First-principles data

SrRuCdH6 in R3m | DFT-HSE06 | formation energy -0.38 eV/atom
MgHgZn2S4 in R3m, -2.4% biaxial strain in the (0001) plane | DFT-HSE06 | lowest optical phonon at the zone centre (negative if imaginary) 33.21 cm⁻¹
Nb₆InBi in Pm3̄, No. 200 | rev-vdW-DF2 (remark: doubtful: it includes the strain energy of another functional's geometry) | energy of mixing from Nb3In and Nb3Bi in the Pm-3n structure 7.973 meV/atom
Zr₂PtS₆ in P3̄m1, No. 164, +3% uniaxial deformation along [11̄00] | HSE06+D3 (remark: without LO-TO splitting) | highest zone-center phonon 364 cm-1
SnPb₃S₃Se in Pmmm, No. 47 | DFT-r2SCAN | lowest optical phonon at the zone centre (negative if imaginary) -87.52 cm⁻¹
Pt₅Cu in P6̄2m, No. 189 | DFT-PBEsol | resistivity times mean free path, ρλ (in the basal plane) 6.351 10⁻¹⁶ Ω m² | resistivity times mean free path, ρλ (along c) 6.434 10⁻¹⁶ Ω m² | Poisson's ratio (Hill average) 0.383 | longitudinal speed of sound in a polycrystal 4.223 km/s | transverse speed of sound in a polycrystal 1.840 km/s | elastic Debye temperature 253.1 K
WNbCSn in P3̄m1, No. 164 | PET-MAD-S 1.6 (machine-learned potential) | formation energy -0.12 eV/atom
LaFeF₆ in Fm3̄m, No. 225, ε_biax = -0.8% in the (110) plane | DFT-r2SCAN | magnetic moment 0.62 μB/atom
LiMgBO3 in P-1 | SevenNet-0 (machine-learned potential) | volume 9.9 Å³/atom
LiInO₂ in R3̄m, No. 166 | DFT-HSE06 | theoretical band gap 3.95 eV [expt.: LiInO2 (I41/amd): optical gap 4.0 eV (from a Tauc plot, at an unstated temperature, by diffuse reflectance, on a powder)]
RbNaCdF6 in P312 | HSEsol | density of states within about 0.2 eV of the Fermi level 1.165 states/eV per atom
Hg2SnSiAs4 in I-4 | DFT-r2SCAN | lattice constant a 6.024 Å | lattice constant c 11.57 Å | density 6.702 g/cm³ | mean distance to the nearest neighbour 2.477 Å | shortest distance from Sn to its first shell of neighbours 2.629 Å | longest distance from Sn to its first shell of neighbours 2.629 Å
Sn₆SeTe₅ in C2/m, No. 12 | DFT-PBEsol | formation energy -0.31 eV/atom
2H-SnS2 in P-3m1, +1.5% shear strain between [11-20] and [1-100] | HSE06+BSE | binding energy of the lowest direct exciton 0.317 eV
trigonal BaSi2 in P-3m1, +1.5% biaxial strain in the (10-10) plane, other dimensions held | SOGGA | lowest optical phonon at the zone centre (negative if imaginary) 139.8 cm⁻¹
SrMgAg₂In₂ in P3̄m1, No. 164 | HISS+SOC | density of states within about 0.2 eV of the Fermi level 0.354 states/eV per atom
VTaCSe2 in P3m1 | r2SCAN+D3(BJ) (remark: without LO-TO splitting) | highest zone-center phonon 589 cm-1
ClF in P2₁/c, No. 14, at a pressure of 3 GPa | HSE06+D3 (remark: without LO-TO splitting) | highest zone-center phonon 776 cm-1
Rb2K2Sr3CaSb4 in Fmm2 | PET-OMat-S (machine-learned potential) | volume 44.6 Å³/atom
Ga5AlP4Sb2 in Pmm2 | DFT-r2SCAN (remark: without LO-TO splitting) | highest zone-center phonon 413 cm-1
Cd₂SnGeAs₄ in I4̄, No. 82 | PET-OMAD-S (machine-learned potential) | highest zone-centre vibration of the computed cell 247.7 cm⁻¹ | energy of mixing from CdSnAs2 and CdGeAs2 in the I-42d structure 2.427 meV/atom
InSbGeTe4 in R3m | r2SCAN+rVV10 | theoretical smallest direct gap 0.799 eV
Be2ZnHgS4 in P-42m, +0.5% biaxial strain in the (001) plane | PET-OMAD-S (machine-learned potential) | lowest optical phonon at the zone centre (negative if imaginary) 68.52 cm⁻¹
K4SSe in P4/mmm | DFT-r2SCAN (remark: doubtful) | hole mass (harmonic mean over directions) 3.138 m_e